Calculated properties

compound & symmetry & system & method & remark & result & measured \\
\hline
orthorhombic lead yttrium gold oxide PbYAuO$_{5}$ & P2$_{1}$2$_{1}$2$_{1}$, no. 19 & without spin polarization & r²SCAN+rVV10 & - & theoretical density 8.20 g/cc; atomization energy per atom 4.85 eV per atom & - \\
rhombohedral chromium oxide Cr$_{2}$O$_{3}$ & R32, no. 155 & - & r²SCAN+U & - & cell volume per atom 9.7 Å³ per atom & Cr2O3 (R-3c): volume 9.64 Å³/atom (298 K, diffraction) \\
trigonal bismuth ruthenium oxide BiRu$_{2}$O$_{6}$ & P$\bar{3}$1m, no. 162 & - & DFT-r2SCAN & not an altermagnet & maximum spin polarization of the current over all directions 0.00 %; maximum altermagnetic splitting ΔE$_{max}$ 0.00 eV; avg. altermagnetic splitting ΔE$_{avg}$ 0.000 eV & - \\
Zr2Re2OsZn & Cmcm & - & DFT-r2SCAN & - & bulk modulus B$_{0}$ 228 GPa & - \\
MgAgBi & Pnma & - & r²SCAN+rVV10 & - & cell volume per atom 23.6 Å³ per atom & - \\
monoclinic ZnSn$_{2}$SiO$_{5}$ & P2$_{1}$/c, no. 14 & - & r²SCAN+rVV10 & - & theoretical density 5.25 g/cc; energy relative to competing phases 48 meV per atom; atomization energy per atom 5.08 eV per atom & - \\
hexagonal titanium manganese gallium carbide Ti$_{2}$Mn$_{2}$GaC$_{3}$ & P6$_{3}$/mmc, no. 194 & (0001) surface & DFT-r2SCAN & - & surface energy σ 1.83 J/m² & - \\
tetragonal strontium copper iridium oxide Sr$_{2}$Cu$_{2}$IrO$_{5}$ & I4/mmm, no. 139 & - & DFT-r2SCAN & - & theoretical density 7.38 g/cc; atomization energy per atom 4.90 eV per atom; electronic DOS g(E$_{F}$) 0.226 per eV per atom & - \\
hexagonal AsTeCl & P6$_{3}$mc, no. 186 & - & r²SCAN+rVV10 & - & bulk modulus B$_{0}$ 31 GPa & - \\
triclinic barium hafnium tungsten oxide BaHfWO$_{6}$ & P$\bar{1}$, no. 2 & - & DFT-r2SCAN & - & calculated bandgap 4.07 eV & - \\
monoclinic Ti$_{4}$B$_{2}$N & C2/m, no. 12 & - & DFT-PBEsol & - & theoretical density 4.85 g/cc; energy relative to competing phases 17 meV per atom; electronic DOS g(E$_{F}$) 0.60 per eV per atom & - \\
tetragonal intermetallic TiCo$_{3}$ & I4/mmm, no. 139 & compare: mixture & RPBE against the same mixture relaxed again & - & RPBE reaction energy for formation from the competing phases 13 meV per atom & - \\